KBe2(BO3)F2 (space group R32) by r²SCAN+rVV10 -> volume 11.2 Å³/atom; vs experiment: volume 11.78 Å³/atom (diffraction)
Bi12AlO20 (space group I23) by r2SCAN -> contrast of the reflectance between polarisations at 633 nm 0 points, mean ε2 of the transitions between bands from 800 to 2500 nm 0.7, mean absorption of a small sphere in water from 700 to 1350 nm 1.39 μm² per μm³, mean absorption of a small sphere in water from 400 to 700 nm 0.6 μm² per μm³